Calculated properties

| Compound | Symmetry | Case | Functional | Remark | Result | experimental value |
|---|---|---|---|---|---|---|
| CuPt-ordered InGaP2 | R3m | at 1.5 GPa | AM05 | without LO-TO splitting | highest phonon wavenumber at q = 0 (without LO–TO splitting) 362 cm-1 | InGaP2 (alloy, F-43m) at ambient pressure: highest zone-centre phonon 372 cm⁻¹ (infrared transmission) |
| ordered Si2.5Ge0.5N4 | Pm, monoclinic | -0.75% (001) biaxial strain | DFT (PBE) | - | volume per atom 10.8 Å3/atom | - |
| tungsten(IV) oxide | - | 2D sheet | DFT (PBE) | - | directionally averaged hole effective mass (harmonic mean) 0.786 m₀; mean in-plane stiffness (2D Young's modulus) 239.4 N/m | - |
| TiV2TaO8 | Pm, monoclinic | same cell size and shape as TiNb2TaO8 | DFT (PBE) | - | average nearest-neighbor distance 1.942 Å; avg. NN distance at the V site (6 neighbors) 2.037 Å | - |